Computed values

formula	symmetry	system	theory	remark	top zone-centre optical mode [1/cm]	experimental value
TaW₂N₃	No. 190	-	MACE-MPA-0 (machine-learned potential)	without LO-TO splitting	522	-
In4PAs3	Pmm2	+3.6% biaxial strain in the (001) plane, other dimensions held	PBE	without LO-TO splitting	261	-
SnBiSbTe4	-	sheet, +3% biaxial strain in its plane	r²SCAN	without LO-TO splitting	151	-
Co₃PtSi₄	No. 146	-	GFN1-xTB (tight binding)	without LO-TO splitting	391	-
B2 RuAl	-	-	r²SCAN	without LO-TO splitting	326	-
TaSe2	-	sheet, +1% uniaxial strain in its plane, at right angles to a shortest lattice vector	PBE	without LO-TO splitting	252	-
Pb₃HgS₂Se₂	No. 8	-	PET-OMat-S (machine-learned potential)	without LO-TO splitting	223	-
ordered Si₀.₅Ge₀.₅	No. 156	+3% biaxial strain in the (0001) plane, other dimensions held	GFN1-xTB (tight binding)	without LO-TO splitting	374	Si0.5Ge0.5 (diamond-type random alloy, Fd-3m): highest zone-centre phonon = 490 cm⁻¹ (film, 300 K, Raman scattering)
Nb₂Al₂CN₃	No. 65	-	PET-MAD-S 1.6 (machine-learned potential)	without LO-TO splitting	763	-
CdI2-type SnSe₂	-	-1.5% uniaxial strain along [1-100]	LDA	without LO-TO splitting	248	-
wurtzite InAs	No. 186	+2.4% biaxial strain in the (11-20) plane	SevenNet-l3i5 (machine-learned potential)	without LO-TO splitting	200	InAs (P63mc): highest zone-centre phonon = 217.2 cm⁻¹ (nanostructure, 78 K, Raman scattering)
Cd₆S₄SeTe	No. 156	-	Stillinger-Weber (force field)	without LO-TO splitting	367	-
Zn₅C₂Te	No. 189	-3% biaxial strain in the (0001) plane, other dimensions held	PBE	without LO-TO splitting	765	-
Mg₂ZnO₃	No. 139	-	rigid-ion Morse (force field)	without LO-TO splitting	653	-
t-HfO₂	-	+1% biaxial strain in the (001) plane	PBEsol	without LO-TO splitting	657	unstrained HfO2 (P21/c): highest zone-centre phonon = 773 cm⁻¹ (Raman scattering)
Ga2AlPAs2	P3m1	+1% biaxial strain in the (0001) plane	PBE	without LO-TO splitting	412	-
NbCu	No. 166	-	PET-OMat-S (machine-learned potential)	without LO-TO splitting	221	-
In2SeS	R3m	+0.75% uniaxial strain along [0001]	LDA	without LO-TO splitting	272	-
L10 PtPd	No. 123	-1% biaxial strain in the (001) plane	rVV10	without LO-TO splitting	195	-
AgCuAs₂S₂	No. 26	-	PET-OMAD-S (machine-learned potential)	without LO-TO splitting	365	-
β1-K₂ThF₆	-	-	r²SCAN	without LO-TO splitting	446	-
rock-salt YAs	Fm-3m	-0.75% uniaxial strain along [001]	PBE	without LO-TO splitting	187	-
β-tin Si	-	+1% biaxial strain in the (001) plane	PBEsol	without LO-TO splitting	323	unstrained Si (diamond cubic, Fd-3m): highest zone-centre phonon = 520 cm⁻¹ (single crystal, micro-Raman)
Hf₂ZrBC₂	No. 156	-	PET-OMAD-S (machine-learned potential)	without LO-TO splitting	630	-
dhcp Al	P63/mmc	+0.75% shear strain between [1-100] and [11-20]	EAM (force field)	without LO-TO splitting	303	-
Ba₂HgZnO₄	No. 123	-	PBE	without LO-TO splitting	586	-
TiAuAg₂	No. 123	-	PET-OMat-S (machine-learned potential)	without LO-TO splitting	190	-
MnCo2Ge	Fm-3m	-	PBE	without LO-TO splitting	264	-
AgLuO₂	No. 166	-	PBE	without LO-TO splitting	466	-
Ga₂AlSb₃	No. 156	+2% biaxial strain in the (10-10) plane, other dimensions held	PET-MAD-S 1.6 (machine-learned potential)	without LO-TO splitting	314	-
KMgScN₂	No. 115	+2.4% uniaxial strain along [001]	PBE+rVV10L	without LO-TO splitting	491	-
ZnAl₂	No. 164	-3% biaxial strain in the (0001) plane	r²SCAN	doubtful: the k-mesh, or the interpolation on it, may be too coarse; without LO-TO splitting	280	-